Simulation summary

Within HSE06@PBE, the (10-10) surface of wurtzite InP (P63mc) (14.4 Å film) is found to have a computed direct band gap of 1.599 eV. In experiments on InP (P63mc), the band gap is 1.42 eV (nanostructure, 300 K, photoluminescence).

Within vdW-DF, an ultrathin sheet of orthorhombic ordered GeS0.5Se0.5 (#26) (2 layers thick) (remark: doubtful) is found to have an ionization potential (IP) of 4.66 eV. When GeS0.5Se0.5 (alloy, Pnma) is measured, the ionisation energy is 5.6 eV (XPS).

a hcp cadmium(10-11) slab (11.9-Å-thick slab) was studied in PBE (remark: doubtful: the cells may differ in a second way, such as a distortion that only some of them made, so their differences needn't come from the stated change), where its height difference between the highest and lowest nuclei in the film equals 10.49 Å.

Within PBEsol, a vacancy-ordered double perovskite Rb2WCl6(111) slab (#225) (11.4-Å-thick slab) is found to have a surface energy σ of 0.08 J/m^2.

Vanadium substituting for tungsten (next to 3 S and 3 Se) in hexagonal tungsten sulfoselenide (#187) (with 25% vanadium) was studied in SCAN, where its computed ε(lowest unoccupied) − ε(highest occupied) equals 0.000 eV.

A neutral Li vacancy in NaLiTa2O6 (R3) (40-atom cell, from the pure elements) was studied in PBE (remark: doubtful: it includes the strain energy of another functional's geometry), where its defect formation enthalpy ΔH_f equals 4.92 eV.

Within PBEsol, a rhombohedral TiHfCN(11-20) slab (#160) (4.7-Å-thick slab) is found to have an E_vac − E_F of 3.58 eV.

Within PBE, orthorhombic Nb4Ag3Al6Si3 (#25) is found to have a N(E) within ~0.4 eV of E_F of 0.420 states/eV per atom.

Within r2SCAN, a hexagonal KSn2AsBr2(11-20) slab (#187) (8.3-Å-thick slab) is found to have an average nearest-neighbor distance ⟨d_NN⟩ of 2.929 Å, a height difference between the highest and lowest nuclei in the film of 7.269 Å and a smallest interatomic separation of 2.779 Å.

Within SevenNet-l3i5 (machine-learned potential), Na2Li2Ba3SrH12 (P-4m2) is found to have an average volume per atom of 13.6 Å3/atom.

Within PBE, an orthorhombic Ta2Mo(001) slab (#69) (6.8-Å-thick slab) is found to have a surface energy σ of 2.58 J/m^2.

a tetragonal ordered Si0.5Ge0.5C(110) slab (#123) (4.2-Å-thick slab) was studied in PBE, where its E_vac − E_F equals 4.57 eV.

monoclinic ordered Na0.5Li0.5SbSe2 (#8) was studied in PBEsol, where its average volume per atom equals 24.3 Å3/atom.

Within HSE06@PBE, a ferroelectric lithium niobate(11-20) slab (7.8-Å-thick slab) is found to have a computed energy band gap of 4.92 eV. As measured, bulk LiNbO3 (trigonal, R3c) has a band gap of 4.0 eV.

a corundum-type indium oxide(0001) slab (#167) (19.3-Å-thick slab) was studied in PBE, where its electron affinity χ equals 5.12 eV. Experiment gives In2O3 (Ia-3) an electron affinity of 4.5 eV.

The (11-20) surface of W6Mo (R-3) (17.9 Å film) was studied in PBE, where its average nearest-neighbor distance ⟨d_NN⟩ equals 2.678 Å, its height difference between the highest and lowest nuclei in the film equals 16.61 Å and its smallest interatomic separation equals 2.518 Å.